| Formula | Space group | Case | Functional | Result | lab value |
|---|---|---|---|---|---|
| hexagonal La2O3 | P-3m1 | -1% uniaxial strain along [11-20] | PBEsol | cell parameter a 3.913 Å; lattice parameter c 6.053 Å; mass per unit volume 6.797 g/cm^3; mean distance to the closest neighbouring atom 2.411 Å; min. O–1NN distance 2.344 Å; longest O bond length in the first coordination shell 2.735 Å | unstrained La2O3 (P-3m1): density = 6.51 g/cm³ (approximate); unstrained La2O3 (hexagonal, P-3m1): a = 3.938, c = 6.136 Å (precipitate in Ti alloy) |
| rutile-type MgH2 | - | under 2.5 GPa | PW91 | computed VBM–CBM gap 3.79 eV | - |
| Be1 S2 Zn1 | P3m1, trigonal | +3% equibiaxial strain in (0001), other strain components zero | PBEsol | mean distance to the closest neighbouring atom 2.189 Å; min. Zn–1NN distance 2.309 Å; longest Zn bond length in the first coordination shell 2.331 Å | - |
| β-CoAl | - | under 6 GPa | PBEsol | c44 168.3 GPa; Voigt-Reuss-Hill Poisson ratio ν_VRH 0.252; longitudinal acoustic velocity (polycrystalline average) 7.764 km/s; polycrystalline transverse sound velocity 4.470 km/s; Debye temperature from elastic constants 666.2 K | CoAl (Pm-3m) at ambient pressure: Debye temperature = 630 K (calorimetric, adiabatic low-temperature calorimetry) |